With vdW-DF-cx, we obtain for BiS2 (Cmc21) a formation enthalpy of -0.34 eV atom⁻¹. With r2SCAN+rVV10, we obtain for the (110) surface plane of ordered OsGa0.5Al1.5 (C2) (remark: may be polar) a surface energy per unit area of 2.42 J/m2. With DD-r2SCANH with spin-orbit coupling, we obtain for tetragonal TlS (I4/mcm) a calculated energy band gap of 1.17 eV. Experiment gives it a band gap of 0.9 eV. With DFT (r2SCAN), we obtain for RbIO3 (R3m) a self-trapping energy of the hole polaron of 0.24 eV and a self-trapped hole level depth of 1.65 eV. Calculations on Li16V3S11 (R-3m) with r2SCAN+rVV10 yield a net spin moment of 0.00 μ_B/atom. With r2SCANh, we obtain for Zn2Ta2O7 (C2/m) a calculated minimum direct band gap of 5.06 eV, a crystal density of 6.83 g/cm³ and an energy relative to competing phases of 104 meV per atom. With DFT (r2SCAN), we obtain for the (101) surface plane of Co2Rh (C2/m) an electron work function of 4.85 eV. With DFT (r2SCAN), we obtain for Hf12Ti5N18 (P-3m1) an average volume per atom of 11.4 Å^3/atom. Calculations on the (01-12) surface plane of Nd4O5Se (P-3m1) with RPBE (remark: on (01−12), C next to Nd, H to Nd and O) yield a dissociative adsorption barrier of gas-phase CH4 (RPBE) of 0.89 eV and a CH4 dissociation TS energy (RPBE) of 0.89 eV. Calculations on Ta8C7 (Fm-3m) with DFT (r2SCAN) yield an average volume per atom of 11.7 Å^3/atom. Calculations on PbSb2O6-type SrSb2O6 with hybrid DFT (HSE06) yield a calculated energy band gap of 4.83 eV. In the lab, it shows a band gap of 5.0 eV (powder, optical). Calculations on a Br vacancy defect (Vac(Br)) in SrBr2 (P-3m1) with the study of a defect in DD-RSH-CAM (with r2SCAN+rVV10's lattice and size correction) yield a DD-RSH-CAM depth of the anion-vacancy donor level below the CBM of 2.13 eV, a defect acceptor level above the VBM (DD-RSH-CAM) of 6.60 eV and a DD-RSH-CAM depth of the defect's deepest level from the nearer band edge of 2.13 eV. With DFT (r2SCAN), we obtain for the (120) surface plane of ordered HfZnGe0.5Si0.5 (Pmn21) (slab: large) a H adsorption energy (r2SCAN) of -0.34 eV. Calculations on GdSnMoI7O24 (P1) with r2SCAN+rVV10 (remark: the magnetic order is undecided) yield a net spin moment of 0.21 μ_B/atom. Calculations on beta-In(IO3)3 with DFT (r2SCAN) yield a formation enthalpy of -0.60 eV atom⁻¹. With hybrid DFT (HSE06), we obtain for SrNdAlGeO6 (P21/m) (remark: 4f levels left out) a calculated minimum direct band gap of 5.42 eV and a calculated fundamental gap including spin–orbit effects of 5.42 eV. With DFT (r2SCAN), we obtain for Nb2WO8 (Pmn21) a crystal density of 5.36 g/cm³, an energy relative to competing phases of 9 meV per atom and an E_coh of 6.63 eV atom⁻¹. With DFT (r2SCAN), we obtain for Hf9Pd8Sn7 (F-43m) a crystal density of 10.66 g/cm³ and an E_coh of 5.36 eV atom⁻¹. Calculations on CsSc4O2N3 (P63/mmc) with r2SCAN+rVV10 yield a formation enthalpy of -2.49 eV atom⁻¹. Calculations on AgGaCl4 (P21/c) with r2SCAN+rVV10 yield a self-trapping energy of the hole polaron of 0.71 eV, a self-trapped hole level depth of 1.53 eV and a hole polaron migration barrier of 0.27 eV. With DFT (r2SCAN), we obtain for the (10-13) surface plane of ordered Hf0.5Ti0.5WC2 (P-3m1) an electron work function of 3.74 eV. With r2SCAN+U, we obtain for AlV4O8 (R3m) an average volume per atom of 10.7 Å^3/atom. Calculations on the (120) surface of ZnBeSe2 (Pna21) with DFT (r2SCAN) yield a surface energy per unit area of 0.43 J/m2. With DFT (r2SCAN), we obtain for the (001) surface plane of La4Cu3Ge2O6 (C2/m) a non-dissociative H2 adsorption energy with the r2SCAN functional of -0.09 eV. Calculations on the (010) surface plane of ordered Ba4.5Ca1.5La2Fe4O15 (P1) with r2SCAN+U (remark: may be polar) yield a surface energy per unit area of 1.08 J/m2. With r2SCAN+rVV10, we obtain for the (001) surface of Ti2TaBi (P4/nmm) an electron work function of 4.28 eV. With DFT (r2SCAN), we obtain for the (10-4) surface plane of monoclinic LiBO2 a surface energy per unit area of 0.33 J/m2. Calculations on CaZn4S5 (P213) with r2SCAN+rVV10 yield a net spin moment of 0.00 μ_B/atom. With DFT (r2SCAN), we obtain for Ni5Ir10Au3 (P-3m1) an incompressibility of 248 GPa. With r2SCAN+rVV10, we obtain for Ca3GeSe3S (R3m) a formation enthalpy of -1.82 eV atom⁻¹. Calculations on CsMgAlTe3 (C2/c) with r2SCAN+rVV10 yield an incompressibility of 24 GPa. With hybrid DFT (HSE06), we obtain for ordered Na0.75Li0.25CO2 (P-1) a calculated energy band gap of 4.86 eV.